Computed values

Compound & Symmetry & Case & experimental value & Theory & Volume [Å³ per atom] \\
\hline
orthorhombic OsB2 & Pmmn & at 6 GPa & OsB2 (Pmmn) at ambient pressure: volume 9.18 Å³/atom (diffraction) & LDA & 8.8 \\
Ir$_3$In$_2$Al & #123 & - & - & HSE06 & 15.5 \\